Computed values

hexagonal Mn5Si3; revPBE; net moment 1.5 μB per atom
hexagonal close-packed Tb; r²SCANh (remark: 4f moments left out); net moment 0.7 μB per atom [lab value: saturation moment per atom 9.34 μB (low-temperature saturation magnetization)]
tetragonal Mn2BaP2 (#139); MS2 (remark: in its own antiferromagnetic order); net moment 0.0 μB per atom
γ′-AlNi3; vdW-DF3-opt2; net moment 0.2 μB per atom [lab value: saturation moment per atom 0.0575 μB (L12)]
hexagonal Ga3Sc5 (#193); revPBE; net moment 0.0 μB per atom
cubic InMnCu2 (#225); SCAN; net moment 1.0 μB per atom [lab value: saturation moment per atom 1 μB (moment per Mn)]
TaCl3 (C2/m); revPBE+D3; net moment 0.0 μB per atom
calcite-type FeBO3; optB88-vdW (remark: in its own antiferromagnetic order); net moment 0.0 μB per atom
L12 Pd3Fe (#221); r²SCAN-L; net moment 1.1 μB per atom [lab value: saturation moment per atom 1.06 μB (Cu3Au type, 300 K)]
cubic GaVCo2 (#225); r²SCAN+D3; net moment 0.5 μB per atom [lab value: saturation moment per atom 0.4825 μB (L2_1 cubic full Heusler, 0 K, vibrating sample magnetometry)]
Ni2TiIn (Fm-3m); BEEF-vdW; net moment 0.0 μB per atom
hexagonal Co3CeB2 (#191); rVV10; net moment 0.0 μB per atom
monoclinic FeK2Ge3Se8 (#4); LDA (remark: in its own antiferromagnetic order); net moment 0.0 μB per atom
spinel Cr2CoO4; r²SCAN+D4; net moment 0.4 μB per atom [lab value: saturation moment per atom 0.0257 μB (spinel)]
hexagonal GaTi2 (#194); OFR2; net moment 0.0 μB per atom
perovskite TiYO3; SCAN; net moment 0.2 μB per atom [lab value: saturation moment per atom 0.166 μB (single crystal)]